Computed values

Ag2ScGaSSe3 (P1, no. 1); DFT-HSE06; theoretical band gap: 2.49 eV
BaPbF4 (P4/mmm, no. 123); DFT-HSE06; theoretical band gap: 5.33 eV
BaCuAg (Amm2); HSEsol; theoretical band gap: 0.00 eV
Ga7N3Sb2As2 (P1); MS2; theoretical band gap: 0.16 eV
ScGa2N3 (Imm2, no. 44), using the ScIn2N3 cell parameters; DFT-r2SCAN; theoretical band gap: 1.73 eV
BeCN2 (I-4m2, no. 119); DD-r2SCANH; theoretical band gap: 6.20 eV
ZrZn7 (Fm-3m); GAM; theoretical band gap: 0.00 eV
Au5Al (P4/mmm, no. 123); DFT (LDA); theoretical band gap: 0.00 eV
Fe6Ga3Al2V (Immm); TASK (remark: doubtful); theoretical band gap: 0.00 eV
Ag2ZnO4 (I4_1/a, no. 88), using the Ag2CdO4 cell parameters; GW (G₀W₀@r2SCAN); theoretical band gap: 1.84 eV
Ta3V2CN4 (P3m1); DFT-r2SCAN; theoretical band gap: 0.00 eV
SrMgAgAl2 (Imm2, no. 44), using the SrMgInAl2 cell parameters; HISS; theoretical band gap: 0.00 eV
Cd2Be2SSe3 (P3m1, no. 156); B3LYP; theoretical band gap: 2.47 eV
CoC2N2S2 (C2/m, no. 12); DFT (LDA); theoretical band gap: 0.00 eV [experiment: band gap = 3.2 eV (powder, diffuse reflectance)]
Cs2AsNO6 (Pmm2, no. 25); HLE16; theoretical band gap: 3.33 eV
V3Ga (Pm-3n, no. 223), using the Nb3Ga cell parameters; DFT-PBEsol; theoretical band gap: 0.00 eV [experiment: unstrained V3Ga (β, Cr3Si type, Pm-3n): band gap = 0 eV (a metal, no gap)]
Pt2Si (Immm, no. 71); rVV10; theoretical band gap: 0.00 eV
Pb2HfZrO6 (R3, no. 146); DD-RSH-CAM; theoretical band gap: 4.59 eV
Ga2BAs3 (Imm2, no. 44), using the Ga2BP3 cell parameters; DFT-HSE06; theoretical band gap: 1.11 eV
MoAs (P-6m2, no. 187), -2% axial strain in the [0001] direction; HSEsol+SOC; theoretical band gap: 0.00 eV
GaN, +1% (11-20) biaxial strain; DFT-r2SCAN; theoretical band gap: 2.17 eV [experiment: unstrained GaN (P63mc): band gap = 3.4 eV (bulk)]
TaHfMo4 (P-3m1, no. 164), using the TaNbMo4 cell parameters; optB88-vdW; theoretical band gap: 0.00 eV
chalcopyrite ZnGeP2 (I-42d, no. 122), +2.4% (001) biaxial strain; GW (G₀W₀@r2SCAN); theoretical band gap: 1.67 eV [experiment: unstrained ZnGeP2 (I-42d): band gap = 2.0 eV (single crystal, absorption edge and electroreflectance)]
Sr2WO5 (C2/c, no. 15); HSE12; theoretical band gap: 4.35 eV [experiment: Sr2WO5 (Pna21): band gap = 4.0 eV (powder, UV-vis diffuse reflectance)]
Y2SSe2 (Immm, no. 71), using the Sc2SSe2 cell parameters; DFT-HSE06; theoretical band gap: 1.11 eV
RbLaS2 (R3m, no. 160), using the CsLaS2 cell parameters; WC; theoretical band gap: 2.69 eV [experiment: RbLaS2 (R-3m): band gap = 3.84 eV (doped, band edge in photoluminescence excitation)]
PtNi5 (P-6m2, no. 187), (0001) in-plane biaxial strain of +1.5%, no out-of-plane cell relaxation; HSEsol; theoretical band gap: 0.00 eV
ZrSe2 (R-3m, no. 166), using the ZrS2 cell parameters; HSE06+D3(BJ); theoretical band gap: 0.00 eV [experiment: unstrained ZrSe2 (P-3m1): band gap = 1.2 eV]
KS (P6_3/mmc, no. 194); DD-RSH-CAM; theoretical band gap: 4.27 eV
CaAlGaTe4 (Ama2); DFT-PBEsol; theoretical band gap: 0.62 eV
Hf2ZrGa3Al6 (Fmmm, no. 69); DFT-PBEsol; theoretical band gap: 0.00 eV
MgSn3O4 (Pmm2, no. 25); GW (G₀W₀@r2SCAN); theoretical band gap: 1.15 eV